Computed values

| Crystal | Space group | Case | Theory | Remark | Result | lab value |
|---|---|---|---|---|---|---|
| GaAlN2 | P3m1 | P3m1 order with 25% unlike pairs | DFT-PBEsol | - | volume 10.9 Å³ per atom | - |
| fcc ruthenium | - | - | DFT-PBE | - | density of states within about 0.2 eV of the Fermi level 1.114 states/eV per atom; mean Fermi velocity 6.648 10⁵ m/s; shear modulus (Hill average) 183.1 GPa; Young's modulus (Hill average) 458.0 GPa; elastic constant C11 468.0 GPa; elastic constant C12 225.3 GPa | Ru (P63/mmc): shear modulus = 172 GPa, Young's modulus = 411.88 GPa |
| HfNbV2O8 | #3 | - | DFT-PBE | - | volume 12.5 Å³ per atom | - |
| MgCdGa4O8 | F-43m | - | WC | - | volume 11.0 Å³ per atom | - |
| Cs4BaBr6 | R-3c | +3.6% uniaxial strain along [11-20], other dimensions held | HSE06@PBE | - | calculated band gap 5.29 eV | - |
| LaBiFe2O6 | R3 | - | CHGNet 0.3.0 (machine-learned potential) | - | lowest optical phonon at the zone centre (negative if imaginary) 73.86 cm⁻¹ | - |
| Ni3Cu3Sn2 | #25 | - | DFT-PBE | doubtful: it includes the strain energy of another functional's geometry | energy of formation 0.01 eV per atom | - |
| FeCo2Ni | #166 | - | DFT-PBE | - | volume 11.1 Å³ per atom | - |
| indium monosulfide | - | ultrathin sheet | DFT-PBEsol | - | calculated band gap 1.89 eV | - |
| ordered NbAs0.25P0.75 | #5 | - | DFT (LDA) | - | density of states within about 0.4 eV of the Fermi level 0.272 states/eV per atom | - |
| CoGeCrO4 | #62 | - | PBE+U | - | lattice constant a 10.52 Å; lattice constant b 6.377 Å; lattice constant c 5.003 Å | - |
| TaNb3As2P2 | #8 | ε_biax = +1% in the (001) plane, all other strains zero | DFT-PBEsol | - | mean distance to the nearest neighbour 2.551 Å; shortest distance from P to its first shell of neighbours 2.517 Å; longest distance from P to its first shell of neighbours 2.556 Å | - |
| B2PN | - | sheet | GFN1-xTB (tight binding) | - | calculated smallest direct gap 1.517 eV | - |
| Ca3Cu3SbPAs | #174 | - | MACE-MPA-0 (machine-learned potential) | - | shear modulus (Hill average) 27.65 GPa; Young's modulus (Hill average) 72.10 GPa; elastic constant C11 84.86 GPa; elastic constant C12 46.68 GPa; elastic constant C13 45.66 GPa; elastic constant C33 108.0 GPa | - |
| ordered Si0.5Ge2.5N4 | #6 | ε_biax = -3% in the (010) plane, all other strains zero | DFT-PBEsol | - | mean in-plane stress, positive in tension -15.28 GPa | - |
| Pb2Zr2N3F3 | Pmmm | at 10 GPa | PET-OMat-S (machine-learned potential) | - | volume 14.3 Å³ per atom | - |
| Ga2AlN3 | #146 | - | DFT-r2SCAN | doubtful: it includes the strain energy of another functional's geometry | energy of formation -0.94 eV per atom | - |
| ScFeGe | P-62m | - | DFT-PBEsol | - | density of states within about 0.2 eV of the Fermi level 1.053 states/eV per atom; spin polarisation near the Fermi level -49.60 %; largest spin moment on one atom 1.942 μB | ordered moment = 0.53 μB (hexagonal Fe2P-type, single crystal, for Fe, 4 K, single-crystal neutron diffraction) |
| KBiO2 | #99 | - | revPBE+D3(BJ) | without LO-TO splitting | top optical phonon 313 cm⁻¹ | - |
| Li2O | Pn-3m | - | r²SCAN+rVV10 | - | calculated smallest direct gap 3.738 eV | - |
| GeSi2 | #8 | +2% axial strain along [010] at fixed cross-section | DFT-PBEsol | - | mean distance to the nearest neighbour 2.381 Å; shortest distance from Ge to its first shell of neighbours 2.382 Å; longest distance from Ge to its first shell of neighbours 2.437 Å | - |
| GeSi3 | Pmm2 | at 2 GPa | DFT-PBEsol | doubtful | mean electron mass 0.32 electron masses | - |
| TlLuS2 | #166 | - | DFT-PBEsol | - | volume 24.0 Å³ per atom | - |
| HfZr2TiO8 | #111 | at 2.5 GPa | PBE+U | - | volume 10.9 Å³ per atom | - |
| SiTa | #119 | - | PW91 | - | calculated band gap 0.00 eV | - |
| corundum-type gallium oxide | - | - | SevenNet-l3i5 (machine-learned potential) | - | energy of formation -1.82 eV per atom | Ga2O3 (β, monoclinic, C2/m): formation enthalpy = -1089.1 kJ/mol |
| Nb2Co3Ag | #166 | - | DFT-PBE | - | volume 14.3 Å³ per atom | - |
| ZnSn3O4 | #107 | -1% [001] uniaxial strain | HSEsol | - | calculated smallest direct gap 2.476 eV | - |
| W2S3Se | P-6m2 | - | PBE+D3(BJ) | - | energy of formation -0.84 eV per atom | - |
| BaAl2ZrO6 | #155 | at 4 GPa | HSE06@PBE | - | calculated smallest direct gap 5.013 eV | - |
| Hg2Zn2S3Se | #156 | (11-20) plane strained biaxially by +2.4% | PW91 | - | calculated band gap 0.00 eV | - |
| MnNiSb2 | #164 | - | DFT-PBE | not the ground state; doubtful | mean Fermi velocity 4.462 10⁵ m/s | - |